Simulation summary

Al9 As2 Ge1 In2 Sb10 (space group No. 156), middle dopant–dopant configuration by r2SCAN => lattice constant a 8.757 Å, lattice constant c 21.31 Å, shortest distance between the two Ge atoms 6.194 Å
Cd1 Ga1 Sb1 Se1 (space group No. 160), tellurium-for-antimony substitution (TeSb), sublattice concentration 1/13 by r2SCAN => lattice constant a 4.331 Å, lattice constant c 21.45 Å, mean distance from the doped site to its 4 nearest neighbours 2.791 Å, change in volume per atom 0.713 %
aluminum oxide (Al<sub>2</sub>O<sub>3</sub>) (space group No. 60) by r2SCAN => lattice constant a 7.011 Å, lattice constant b 4.796 Å, lattice constant c 4.935 Å, density 4.081 g/cm³, mean distance to the nearest neighbour 1.857 Å, mean distance from Al to its 6 nearest neighbours 1.924 Å [observed: Al2O3 (phase not stated): density 3980 kg/m³ (ceramic, 99.5% Al2O3)]
hafnium zirconium niobium sulfide (Hf<sub>2</sub>ZrNbS<sub>8</sub>) (space group No. 156), arsenic-for-sulfur substitution (AsS) (site 1 of 8), sublattice concentration 1/24 by r2SCAN+D3(BJ) => lattice constant a 3.584 Å, lattice constant c 23.26 Å, mean distance from the doped site to its 3 nearest neighbours 2.665 Å, change in volume per atom -0.554 %
GaAl7N8 (space group Fmm2) by HSE06 => lattice constant a 6.586 Å, lattice constant b 8.397 Å, lattice constant c 11.41 Å
N8 Nb1 O4 Si7 (space group No. 1), dopants far apart by HSE06 => lattice constant a 7.353 Å, lattice constant b 7.475 Å, lattice constant c 9.141 Å, shortest distance between the two Nb atoms 4.906 Å
lead tin sulfide (Pb<sub>6</sub>SnS<sub>7</sub>) (space group No. 148), arsenic-for-sulfur substitution (AsS) (next to 6 Pb), sublattice concentration 1/28 by r2SCAN => lattice constant a 11.13 Å, lattice constant c 10.29 Å, mean distance from the doped site to its 6 nearest neighbours 2.937 Å, change in volume per atom -0.379 %
barium gold tin antimonide (BaAu<sub>2</sub>SnSb) (space group No. 119) by r2SCAN => lattice constant a 4.785 Å, lattice constant c 11.74 Å, density 9.536 g/cm³, mean distance to the nearest neighbour 2.973 Å, shortest distance between two atoms 2.750 Å
calcium lanthanum iron oxide (CaLaFe<sub>2</sub>O<sub>6</sub>) (space group No. 155) by r2SCAN => lattice constant a 5.457 Å, lattice constant c 13.18 Å
C1 Cr5 Ge3 (space group No. 193), boron-for-carbon substitution (BC), with 16.7% boron by PBEsol => lattice constant a 7.013 Å, lattice constant c 4.896 Å, mean distance from the doped site to its 6 nearest neighbours 2.050 Å, change in volume per atom 0.067 %
barium thorium copper sulfide (Ba<sub>2</sub>ThCu<sub>2</sub>S<sub>5</sub>) (space group No. 12) by r2SCAN => lattice constant a 13.66 Å, lattice constant b 4.129 Å, lattice constant c 9.438 Å [observed: a = 13.562, b = 4.116, c = 9.355 Å (100 K, X-ray diffraction, on the paper's own axes)]
MoRu<sub>2</sub> intermetallic (space group No. 194) by r2SCAN => lattice constant a 2.741 Å, lattice constant c 13.08 Å, density 11.63 g/cm³, mean distance to the nearest neighbour 2.679 Å, shortest distance between two atoms 2.665 Å
Co<sub>6</sub>GaAl<sub>5</sub> intermetallic (space group No. 65) by r2SCAN => lattice constant a 3.998 Å, lattice constant b 11.99 Å, lattice constant c 5.652 Å
Ir<sub>5</sub>CoAl<sub>4</sub> intermetallic (space group No. 123) by PBEsol => lattice constant a 2.973 Å, lattice constant c 14.93 Å, density 14.19 g/cm³, mean distance to the nearest neighbour 2.563 Å, shortest distance between two atoms 2.546 Å
Ge1 In1 N3 Zn1 (space group No. 4), silicon-for-germanium substitution (SiGe), sublattice concentration 1/6 by r2SCAN => lattice constant a 5.707 Å, lattice constant b 5.293 Å, lattice constant c 5.713 Å, mean distance from the doped site to its 4 nearest neighbours 1.767 Å, change in volume per atom -1.106 %
AgZnGa (space group P3m1), Ge substituting for Ga, 1 in 9 by r2SCAN => lattice constant a 2.962 Å, lattice constant c 6.464 Å, mean distance from the doped site to its 12 nearest neighbours 2.879 Å, change in volume per atom 0.576 %
magnesium rhodium zinc silicide (MgRh<sub>2</sub>Zn<sub>3</sub>Si<sub>2</sub>) (space group No. 156), arsenic-for-silicon substitution (AsSi) (site 1 of 2), sublattice concentration 1/8 by r2SCAN => lattice constant a 4.084 Å, lattice constant c 8.316 Å, mean distance from the doped site to its 3 nearest neighbours 2.394 Å, change in volume per atom 0.656 %
titanium vanadium molybdenum oxide (TiV<sub>2</sub>MoO<sub>6</sub>) (space group No. 146), scandium-for-titanium substitution (Sc<sub>Ti</sub>), sublattice concentration 1/4 by r2SCAN (remark: doubtful) => lattice constant a 5.059 Å, lattice constant c 14.31 Å, mean distance from the doped site to its 6 nearest neighbours 2.095 Å, change in volume per atom 0.901 %
Cu2 Hg1 S1 Se3 Si1 (space group No. 8), indium-for-mercury substitution (InHg), with 20% indium by r2SCAN => lattice constant a 8.124 Å, lattice constant b 8.102 Å, lattice constant c 6.641 Å, mean distance from the doped site to its 4 nearest neighbours 2.698 Å, change in volume per atom 0.663 %
magnesium cadmium sulfide (MgCd<sub>4</sub>S<sub>5</sub>) (space group No. 8) by r2SCAN => lattice constant a 7.150 Å, lattice constant b 4.128 Å, lattice constant c 17.02 Å
Cd2 S3 Te1 Zn2 (space group No. 156), phosphorus-for-tellurium substitution (PTe) (next to 1 Cd and 3 Zn), sublattice concentration 1/6 by r2SCAN => lattice constant a 4.045 Å, lattice constant c 27.19 Å, mean distance from the doped site to its 4 nearest neighbours 2.344 Å, change in volume per atom -2.081 %
Ge2 Hf1 O8 Ti1 (space group No. 6), sulfur-for-oxygen substitution (SO) (site 7 of 8), sublattice concentration 1/32 by HSE06 (remark: doubtful: the cells may differ in a second way, such as a distortion that only some of them made, so their differences needn't come from the stated change) => lattice constant a 4.701 Å, lattice constant b 2.922 Å, lattice constant c 9.435 Å, mean distance from the doped site to its 3 nearest neighbours 2.406 Å, change in volume per atom 3.634 %
scandium zirconium nitride (ScZr<sub>5</sub>N<sub>6</sub>) (space group No. 12) by r2SCAN => lattice constant a 5.596 Å, lattice constant b 9.695 Å, lattice constant c 5.600 Å, density 6.786 g/cm³, mean distance to the nearest neighbour 2.270 Å, β of the conventional cell 109.5 °
Mg4Pt5Cu (space group P4/mmm) by r2SCAN => lattice constant a 2.951 Å, lattice constant c 17.24 Å, density 12.56 g/cm³, mean distance to the nearest neighbour 2.693 Å, shortest distance between two atoms 2.616 Å